DFT results

With r²SCAN, we obtain for ThNi4B (thorium nickel boride) (P6/mmm, hexagonal) a D_calc of 10.40 g/cc, an energy relative to competing phases of -13 meV per atom, a cohesive energy of 5.59 eV/atom and a Fermi-level density of states of 0.60 per eV per atom.
Calculations on LaCuCdAs2 (lanthanum copper cadmium arsenide) (P3m1, trigonal) with HSE06 yield a computed smallest valence-to-conduction band separation at the same k-point of 1.25 eV and a computed fundamental gap including spin–orbit effects of 0.43 eV.
Calculations on the Ca-La-Pd-In compound CaLaPd2In4 (Amm2, orthorhombic) with r²SCAN yield a heat of formation of -0.75 eV/atom.
Calculations on the (10-11) facet of W(N3)6 (tungsten hexaazide) (P-3, trigonal) with r²SCAN+rVV10 (remark: perhaps lowered by a distortion) yield a surface energy σ of 0.14 J m-2.
Calculations on Lu2TiO5 (lutetium titanium oxide) (Cmcm, orthorhombic) with HSE06 yield a computed band gap of 4.87 eV.
Calculations on SrAl2O4 (P21) with r²SCAN yield a mean atomic volume of 13.7 Å³ per atom. As measured, it has a volume of 13.71 Å³/atom (diffraction).
Calculations on the Zr-Bi compound ZrBi (Fm-3m, cubic) with r²SCAN+rVV10 yield a heat of formation of -0.30 eV/atom.
With r²SCAN, we obtain for the V-W compound V4W3 (I4/mmm, tetragonal) a mean atomic volume of 14.3 Å³ per atom.